formula, space group, system, theory, DOS near EF (about ±0.2 eV) [states/eV per atom], spin polarisation in the vicinity of the Fermi level [%], maximum local spin moment [μB], experiment
LaFeO3 (lanthanum iron oxide), R-3c, started as R-3c, PBE, 0.473, -60.66, 2.953, "LaFeO3 (Pnma): ordered moment 4.4 μB (for Fe, 110 K, neutron powder diffraction)"